HSE06@PBE predicts that α-Ge3N4 has a calculated smallest direct gap of 3.437 eV.
PBEsol gives Zn6S5Te (P3m1, no. 156) an elastic modulus C44 of 26.18 GPa, a Poisson's ratio (Hill) of 0.308, a polycrystalline P-wave velocity of 4.992 km s⁻¹, a shear sound speed (polycrystalline) of 2.627 km s⁻¹ and a Debye temperature (elastic) of 319.2 K.
Experiment gives MgO (Fm-3m) a density of 3.58 g/cm³ (Irtran 5). PBEsol gives h-MgO (P63/mmc, no. 194) a cell length a of 3.494 Å, a c of 4.194 Å, a density of 3.019 g/cm^3, a mean nearest-neighbor separation of 2.017 Å, a distance from oxygen to the closest atom in its first coordination shell of 2.017 Å and a longest O bond length in the first coordination shell of 2.097 Å.
Experimentally, Mo0.25W0.75S2 (alloy, P63/mmc) has a band gap of 2.27 eV (1 layer, 300 K, scanning tunnelling spectroscopy). GFN1-xTB (tight binding) predicts that MoW3S8 (Pmm2, no. 25) has a calculated bandgap energy of 1.42 eV.
HSE06@PBE predicts that WGeO4 (Pnna) (+1% biaxial strain in the (010) plane) has a calculated bandgap energy of 2.51 eV.
PET-MAD-S 1.6 (machine-learned potential) predicts that Ni2LuSi2 (I4/mmm, no. 139) (biaxially strained by -3% in the (001) plane, cell otherwise fixed) has a lowest ω_opt(Γ) (< 0 if imaginary) of 144.8 cm-1.
PBEsol predicts that ZrGeO4 (Cmmm) (+3% uniaxial strain along [100]) has a longest O bond length in the first coordination shell of 2.123 Å and an average transverse strain of -0.561 %.
PBEsol gives monoclinic WO3 (P21/c) (+1.6% biaxial strain in the (001) plane) a longest W bond length in the first coordination shell of 2.090 Å and a strain along the (001) plane normal of -1.321 %.
GFN1-xTB (tight binding) gives Pb2SeTe (R-3m, no. 166) (under biaxial strain of -0.5% in the (0001) plane) a strain-induced change in total energy of 0.338 meV/atom and a direction-averaged in-plane stress σ_ip (positive for tension) of -0.411 GPa.
As measured, Fe (Im-3m) has a longitudinal speed of sound of 5.85 km/s (plate (bulk) velocity), a transverse speed of sound of 3220 m/s and a Debye temperature of 470 K (compiled low-temperature limit). As measured, Fe (bcc, Im-3m) has a Poisson's ratio of 0.293. TPSS predicts that Fe (Fm-3m, no. 225) (remark: doubtful) has an elastic modulus C44 of 272.7 GPa, a Poisson's ratio (Hill) of 0.249, a polycrystalline P-wave velocity of 7.825 km s⁻¹, a shear sound speed (polycrystalline) of 4.524 km s⁻¹ and a Debye temperature (elastic) of 694.4 K.
PBEsol gives a sheet of Mo2SeS3 (uniaxially strained by -1.6% along a shortest lattice vector) an in-plane transverse strain of 0.352 %.
revTPSS gives Nb2TaN3 (Pmn21, no. 31) (under biaxial strain of +1.6% in the (001) plane) a DOS within ~0.4 eV of E_F of 0.090 states/eV per atom.
When CuCl (F-43m) is measured, the band gap is 3.4 eV. HSEsol predicts that CuCl (I41/amd, no. 141) has a calculated bandgap energy of 2.66 eV.
HSE06@PBE gives HfAl2SnO6 (P4/mmm, no. 123) a calculated bandgap energy of 2.80 eV.
PET-OMAD-S (machine-learned potential) gives PtRu5 (P-6m2, no. 187) (under biaxial strain of -0.75% in the (0001) plane) a volume of 13.5 A^3/atom.
PBEsol predicts that Zn2CdMgO4 (Cm, no. 8) (under uniaxial strain of +3% in the [010] direction) has a cell length a of 11.99 Å, a cell parameter along the b axis of 3.426 Å, a c of 5.708 Å, a density of 5.311 g/cm^3, a mean nearest-neighbor separation of 1.998 Å and a distance from zinc to the closest atom in its first coordination shell of 1.957 Å.
Measurements on unstrained Ga2AsP (alloy, F-43m) find a band gap of 2.0 eV (300 K). PBE gives CuAu-ordered Ga2AsP (constrained to the Al2AsP lattice) a calculated bandgap energy of 0.84 eV.
PBEsol gives Co3Fe (P4/mmm, no. 123) (under biaxial strain of +2% in the (001) plane) a DOS within ~0.2 eV of E_F of 1.096 states/eV per atom, an average v_F of 3.195 10⁵ m/s, a spin polarization near the Fermi level of -61.11 %, a highest spin magnetic moment among all atomic sites of 2.488 μB, a strain-induced change in total energy of 5.974 meV/atom and a direction-averaged in-plane stress σ_ip (positive for tension) of 4.144 GPa.
LDA gives Sn3CaBa2O9 (P-3m1, no. 164) (remark: doubtful: it includes the strain energy of another functional's geometry) a heat of formation of -2.54 eV atom⁻¹.
CHGNet 0.3.0 (machine-learned potential) gives VTi2HfO8 (Pmmm, no. 47) (under uniaxial strain of -1% in the [001] direction) a volume of 11.0 A^3/atom.
LDA predicts that Ga3AlP4 (P-43m, no. 215) (constrained to the AlIn3P4 lattice) has a lowest ω_opt(Γ) (< 0 if imaginary) of 108.6 cm-1.
PBE predicts that ScIn2GaN4 (Cmmm) (+2.4% biaxial strain in the (001) plane) has a cell length a of 6.615 Å, a cell parameter along the b axis of 13.24 Å, a c of 4.510 Å, a density of 6.732 g/cm^3, a mean nearest-neighbor separation of 2.228 Å and a distance from indium to the closest atom in its first coordination shell of 2.255 Å.
r2SCAN predicts that EuPb3 (P4/mmm) has a DOS within ~0.4 eV of E_F of 0.773 states/eV per atom and a highest spin magnetic moment among all atomic sites of 6.533 μB.
PBEsol gives HfCs2F6 (Fm-3m, no. 225) (P = 5 GPa) a cell length a of 8.569 Å, a density of 5.894 g/cm^3, a mean nearest-neighbor separation of 2.216 Å and an average distance from the Hf site to its 6 nearest neighbors of 1.982 Å.
LDA predicts that Ta2LiNaSe6 (R32, no. 155) (remark: doubtful: it includes the strain energy of another functional's geometry) has a heat of formation of -0.71 eV atom⁻¹.
AM05 gives TaNb (Pm-3m) (on the lattice of TaW) a DOS within ~0.2 eV of E_F of 1.304 states/eV per atom and an average v_F of 6.103 10⁵ m/s.
PBE predicts that NbMoCN (R3m, no. 160) has a density of 8.191 g/cm^3, a mean nearest-neighbor separation of 2.145 Å, a cell length a of 3.134 Å, a c of 15.37 Å and an average distance from the Mo site to its 6 nearest neighbors of 2.240 Å.
PBE gives BaSrZrTiO6 (Pmmm) (at 2 GPa) a longest Ti bond length in the first coordination shell of 2.051 Å and a volume strain ε_V of -1.231 %.
TASK gives Ba2H3NO6 (P-62m, no. 189) (constrained to the Sr2H3NO6 lattice) a calculated bandgap energy of 2.88 eV.
PBE gives Sn3ZrS8 (R-3m, no. 166) (under uniaxial strain of -0.8% in the [0001] direction) an average transverse strain of 0.151 %.
PBE predicts that GeSiCSn (R3m, no. 160) (under +4.5% shear between [1-100] and [11-20]) has a DOS within ~0.2 eV of E_F of 0.044 states/eV per atom, a strain-induced change in total energy of 8.287 meV/atom and a shearing stress of 3.019 GPa.
SCAN gives NbTaLi2O6 (R-3, no. 148) a harmonic mean of the directional hole effective masses of 1.808 mₑ.